Benchmark for NaPdZr2F11 (C2/m)

Volume. Calculations give 15 Å³/atom with r²SCAN and 15.57 Å³/atom with GGA-PBE. Experiment gives 14.82 Å³/atom (diffraction).